With PBE, we obtain for zinc-blende InP in F-43m an isotropic shear modulus μ (Hill approximation) of 31.32 GPa, an E<sub>Hill</sub> of 80.01 GPa, an elastic modulus C<sub>11</sub> of 87.19 GPa, an elastic modulus C<sub>12</sub> of 46.14 GPa and an elastic modulus C<sub>44</sub> of 41.59 GPa. Experimentally, it has a shear modulus of 36.5 GPa (zincblende, isotropic polycrystal average), a Young's modulus of 86 GPa, a C11 of 102.2 GPa (zinc-blende, single crystal, 298 K, average of three measurements, ultrasound velocity), a C12 of 57.6 GPa (cubic ZnS structure) and a C44 of 45.6 GPa.
Calculations on MnFe<sub>2</sub>Ni<sub>9</sub> in P-3m1, #164 (uniaxial strain ∥ [1-100]: +1.5%) with PBEsol yield an average strain perpendicular to the loading direction of -0.402 %.
Calculations on CsCl-type YRh with PBE yield a bulk elastic modulus of 109 GPa.
Calculations on Hf2CoCu in P4/mmm (on the lattice of Ti2CoCu) with PBEsol yield a DOS near E<sub>F</sub> (about ±0.2 eV) of 0.718 states/eV per atom, an average Fermi velocity of 4.679 10⁵ m/s and a largest local spin magnetic moment μ<sub>spin</sub> of 0.000 μ_B.
With optB86b-vdW, we obtain for PdSb3 in Im-3 a DOS near E<sub>F</sub> (about ±0.4 eV) of 0.483 states/eV per atom.
Calculations on TaIrSi in Pnma with PBEsol yield a DOS near E<sub>F</sub> (about ±0.4 eV) of 0.314 states/eV per atom.
With PET-MAD-S 1.6 (machine-learned potential), we obtain for AgIn in P-6m2, #187 (uniaxial strain ∥ [11-20]: +1.5%) a minimum optical phonon frequency ω<sub>min</sub> at the Γ point (imaginary modes negative) of 70.03 1/cm.
Calculations on TaNb<sub>2</sub>AsO<sub>10</sub> in P-4, #81 (at the lattice parameters of TaNb<sub>2</sub>VO<sub>10</sub>) with PBEsol (remark: doubtful) yield a harmonic mean of the directional hole effective masses of 2.721 m_0.
With PBE, we obtain for GaAlN2 in Cm a d<sub>min</sub>(N–first shell) of 1.905 Å and a first-shell N bond distance (max.) of 1.983 Å.
With GFN1-xTB (tight binding), we obtain for ordered Sn<sub>0.2</sub>Si<sub>0.8</sub>C in P3m1, #156 a V/N of 11.7 Å³ per atom.
Calculations on SrTiO<sub>2</sub>Se in Pmm2, #25 with PBE yield a calculated band gap of 1.21 eV.
With PBE, we obtain for Pd5InAs in P4/mmm (-1% biaxial strain in the (001) plane) a V/N of 16.4 Å³ per atom.
Calculations on ilmenite-type lithium niobate in R-3, #148 with r2SCAN (remark: doubtful) yield an electron band mass of 2.60 m_0.
With r2SCAN+D4, we obtain for low quartz (silica) a V/N of 12.4 Å³ per atom. Experimentally, it has a volume of 12.56 Å³/atom (298 K, diffraction).
Calculations on Hf<sub>5</sub>P<sub>5</sub>O<sub>2</sub> in C2/m, #12 with PBE yield a heat of formation of -1.52 eV/atom.
With SevenNet-0+D3(BJ) (machine-learned potential), we obtain for CaBaHfZrO<sub>6</sub> in Pm, #6 (uniaxial strain ∥ [100]: +1%) an E<sub>strain</sub> of 0.715 meV/atom and a uniaxial stress (+ tensile, − compressive) of 1.594 GPa.
With MACE-MPA-0 (machine-learned potential), we obtain for CoZnO<sub>3</sub> in R-3, #148 (uniaxial strain ∥ [0001]: -1%) a V/N of 9.6 Å³ per atom.
Calculations on WMo<sub>6</sub>C<sub>7</sub> in Cm, #8 ((100) in-plane biaxial strain of +1%) with PET-OMat-S (machine-learned potential) yield a V/N of 10.6 Å³ per atom.
With SevenNet-l3i5 (machine-learned potential), we obtain for Sc2RuFeO6 in C2/m a V/N of 12.2 Å³ per atom.
With HSE06, we obtain for a two-dimensional crystal of ordered Sn<sub>0.75</sub>Ge<sub>0.25</sub>S<sub>2</sub> a calculated band gap of 2.05 eV.
Calculations on a two-dimensional crystal of Sb<sub>3</sub>GaSe<sub>4</sub>Te<sub>2</sub> (both in-plane lattice constants changed by +1%) with PBE yield a mean nearest-neighbour (NN) spacing of 2.696 Å, a separation of the outermost nuclei along the surface normal of 7.917 Å, a d<sub>min</sub>(Ga–first shell) of 2.437 Å and a first-shell Ga bond distance (max.) of 2.556 Å.
Calculations on RhAl (rhodium aluminide) in P3m1, #156 (at the lattice parameters of RhCo) with PBEsol yield a DOS near E<sub>F</sub> (about ±0.2 eV) of 0.641 states/eV per atom, an average Fermi velocity of 5.001 10⁵ m/s, a directionally averaged bare plasma frequency of 6.888 eV, a ħω_p,ab of 7.793 eV, a bare c-axis plasma frequency ω<sub>p</sub>,c of 4.568 eV and a product of resistivity and electron mean free path, averaged over directions of 6.838 10⁻¹⁶ Ω m².
Calculations on WSiC<sub>2</sub> in P3m1, #156 with PBEsol yield a bulk elastic modulus of 244 GPa.
Calculations on CuAu-ordered GaAlAs2 in P-4m2 (-1.5% biaxial strain in the (001) plane, other dimensions held) with rSCAN yield a harmonic mean of the directional hole effective masses of 0.200 m_0, an E<sub>strain</sub> of 5.916 meV/atom and a mean in-plane stress (negative in compression) of -2.820 GPa.
Calculations on NiAg in R-3m, #166 with LDA yield a V/N of 13.1 Å³ per atom.
With PBEsol, we obtain for NbVN<sub>2</sub> in P-6m2, #187 a DOS near E<sub>F</sub> (about ±0.4 eV) of 0.176 states/eV per atom and a ΔE relative to the Pmm2 configuration of 0.983 meV/atom.
Calculations on Zr<sub>2</sub>MoSnTe<sub>8</sub> in P2/m, #10 with PBE yield a magnetization M of 0.09 μ_B/atom.
Calculations on NbMoCo<sub>6</sub> in P-6m2, #187 with r2SCAN (remark: doubtful) yield a magnetization M of 0.42 μ_B/atom.
With r2SCAN0, we obtain for AgAuTe in Cmcm, #63 (remark: doubtful: the k-points may have missed a band edge, or a crossing of bands) a calculated E<sub>g</sub> (direct) of 0.686 eV.
Calculations on Ti<sub>2</sub>Nb<sub>3</sub>CN<sub>4</sub> in Immm, #71 ((010) in-plane biaxial strain of +2.4%) with PBEsol yield a lattice constant a of 3.121 Å, a unit-cell parameter b of 4.274 Å, a unit-cell parameter c of 15.77 Å, a D<sub>calc</sub> of 6.986 g/cm^3, a mean nearest-neighbour (NN) spacing of 2.141 Å and a d<sub>min</sub>(N–first shell) of 2.140 Å.
Calculations on MgCdZn<sub>4</sub>O<sub>6</sub> in Cm, #8 with PBE yield a lattice constant a of 12.21 Å, a unit-cell parameter b of 3.334 Å, a unit-cell parameter c of 7.907 Å, a D<sub>calc</sub> of 5.266 g/cm^3, a mean nearest-neighbour (NN) spacing of 2.009 Å and a conventional-cell β of 104.4 deg.
Calculations on ordered Mg<sub>0.5</sub>Zn<sub>0.5</sub>O in Imma, #74 with r2SCAN yield a heat of formation of -2.30 eV/atom.